Se (space group Pm3̄m) by DFT-PBEsol => volume 21.6 Å³/atom; vs observed: Se (P21/c): volume = 29.25 Å³/atom (150 K, diffraction)
SnHf₃O₈ (tin hafnium oxide) (space group P3m1), +1.6% (0001) biaxial strain by HSE06@PBE => theoretical band gap 5.55 eV
GeSi₂Sn₂ (space group R3m), (0001)-plane biaxial strain: +2%, cell clamped out of plane by PET-MAD-S 1.6 (machine-learned potential) => energy relative to the unstrained cell 8.779 meV/atom, mean in-plane stress, positive in tension 2.565 GPa
intermetallic Li₃Ag (space group Fm3̄m) by vdW-DF2 => bulk modulus 32 GPa
Co₃In₂Te₂ (cobalt indium telluride) (space group R3̄m) by DFT-PBE => density of states within about 0.2 eV of the Fermi level 0.866 states/eV per atom, spin polarisation near the Fermi level -42.84 %, largest spin moment on one atom 0.764 μB
MoSSe (space group P3̄m1) by DFT (LDA) => theoretical band gap 0.56 eV; vs observed: MoSSe (P3m1): optical gap = 1.78 eV (film, 1 layer, 0 K, photoluminescence of the neutral exciton)
CRu₂Si (space group P2₁) by DFT-PBEsol => formation energy 0.09 eV/atom
La₂CH₂ (space group I4̄m2) by DFT (r2SCAN) => lowest optical phonon at the zone centre (negative if imaginary) -148.8 cm⁻¹
CO₂Sn₂ (space group I4̄m2) by MACE-MPA-0+D3(BJ) (machine-learned potential) (remark: doubtful: the cell is unstable against strain in DFT) => bulk modulus 85 GPa
MnFeCo3Ni3 (space group P4mm) by PET-OMat-S (machine-learned potential) (remark: without LO-TO splitting) => highest zone-center phonon frequency 282 cm-1
MgInAlO₄ (magnesium indium aluminum oxide) (space group R3m), uniaxially strained by +2.4% along [0001] by DFT (LDA) => theoretical smallest direct gap 2.702 eV
rhombohedral graphite (C) (space group R-3m) by DFT (LDA) (remark: without LO-TO splitting) => highest zone-center phonon frequency 1599 cm-1; vs observed: C (diamond, Fd-3m): highest zone-centre phonon = 1331 cm⁻¹ (Raman)
TaReSe₄ (tantalum rhenium selenide) (space group P6̄m2) by PBE+D3(BJ) => density 9.313 g/cm³, mean distance to the nearest neighbour 2.554 Å, lattice constant a 3.385 Å, lattice constant c 12.28 Å, mean distance from the Re site to its 6 nearest neighbours 2.522 Å
NiCo₂O₄ (nickel cobalt oxide) (space group Fd3̄m) by DFT (r2SCAN) => formation energy -1.25 eV/atom
Ca₆Y₂Cr₄O₁₅ (calcium yttrium chromium oxide) (space group C2) by PBE+U => lattice constant a 15.90 Å, lattice constant b 5.630 Å, lattice constant c 8.245 Å, β of the conventional cell 90.00 °
PbMnS₃ (lead manganese sulfide) (space group P6₃mc) by MACE-MPA-0 (machine-learned potential) => formation energy -0.43 eV/atom